Computed values

Calculations on B3BrCa5O9 (C222_1, No. 20) with PBE0 yield a volume of 13.1 Å³ per atom. Calculations on Ca2BiMnO6 (P21/c) with HSE06 yield a volume of 12.2 Å³ per atom. With r2SCAN, we obtain for Mn2Pt9Ta (P4/mmm, No. 123) a volume of 15.2 Å³ per atom. In the lab, Ba2Nb5O9 (P4/mmm) shows a volume of 13.29 Å³/atom (diffraction). Calculations on Ba2Nb5O9 (P4/mmm, No. 123) with r2SCAN yield a volume of 13.4 Å³ per atom. Calculations on O7Sr3V2 (I4/mmm, No. 139) with r²SCAN+U yield a volume of 12.5 Å³ per atom. As measured, NaBaBO3 (C2/m) has a volume of 13.51 Å³/atom (diffraction). With r²SCAN+rVV10, we obtain for NaBaBO3 (C2/m) a volume of 13.3 Å³ per atom. With r2SCAN, we obtain for BiZr5 (Cmmm, No. 65) a volume of 23.3 Å³ per atom. With r2SCAN, we obtain for CaRh3Sn2 (P6/mmm, No. 191) a volume of 19.7 Å³ per atom. Calculations on In2K2O6Pb (Cmcm, No. 63) with r2SCAN yield a volume of 16.1 Å³ per atom. With HSE06, we obtain for SrLa2Y2O7 (Cmc21) a volume of 16.1 Å³ per atom. With r2SCAN, we obtain for HfN2Ti (P4/mmm, No. 123) a volume of 10.7 Å³ per atom. With r2SCAN, we obtain for Nb7O21Sr6 (R-3, No. 148) a volume of 13.3 Å³ per atom. With r2SCAN, we obtain for O4PbZr (I4_1/a, No. 88) a volume of 12.2 Å³ per atom. With r2SCAN, we obtain for Fe6Ta7 (R-3m, No. 166) a volume of 14.8 Å³ per atom. In experiments on NiAs (P63/mmc), the volume is 14.07 Å³/atom (diffraction). Calculations on nickeline (NiAs) (P63/mmc) with r²SCAN+rVV10 yield a volume of 13.9 Å³ per atom. Calculations on GeO4Sn (Cmmm, No. 65) with r2SCAN yield a volume of 10.7 Å³ per atom. With r2SCAN, we obtain for CuK2S4V (Fddd, No. 70) a volume of 24.8 Å³ per atom. With r²SCAN+rVV10, we obtain for In3S (R-3m, No. 166) a volume of 24.6 Å³ per atom. With r2SCAN, we obtain for Ga4HoTi2 (I4/mmm, No. 139) a volume of 17.5 Å³ per atom. Calculations on double perovskite FeMn2O6Sb with r2SCAN yield a volume of 10.7 Å³ per atom. Calculations on NaCl-type protactinium mononitride with r2SCAN yield a volume of 15.1 Å³ per atom. With r²SCAN+U+rVV10, we obtain for CoI5Rb3 (Pnma, No. 62) a volume of 42.1 Å³ per atom. With r2SCAN, we obtain for AsNdOZn (P4/nmm, No. 129) a volume of 18.4 Å³ per atom. With r²SCAN+rVV10, we obtain for AlAs3Th4 (P2/c, No. 13) a volume of 27.7 Å³ per atom. Measurements on Cu3AsS4 (Pmn21) find a volume of 18.27 Å³/atom (diffraction). With r2SCAN, we obtain for Cu3AsS4 (P-43m) a volume of 18.2 Å³ per atom. With r2SCAN, we obtain for Mg2Si2Th (P4/mmm, No. 123) a volume of 20.7 Å³ per atom. When Na3BS3 (C2/c) is measured, the volume is 20.90 Å³/atom (diffraction). With r2SCAN, we obtain for sodium orthothioborate (C2/c, No. 15) a volume of 20.5 Å³ per atom. Calculations on Mg3S4Zn (Pmn2_1, No. 31) with r2SCAN yield a volume of 21.9 Å³ per atom. Calculations on AuGaSe2 (Cc, No. 9) with r²SCAN+rVV10 yield a volume of 23.8 Å³ per atom. Experimentally, S2Ta3 (Aem2) has a volume of 18.05 Å³/atom (diffraction). With r²SCAN+rVV10, we obtain for S2Ta3 (I4/mmm, No. 139) a volume of 17.3 Å³ per atom. Calculations on O7ScSi2Y (P2/c, No. 13) with r2SCAN yield a volume of 12.3 Å³ per atom. With HSE06, we obtain for O8Sc2V3 (C2/m, No. 12) a volume of 10.8 Å³ per atom.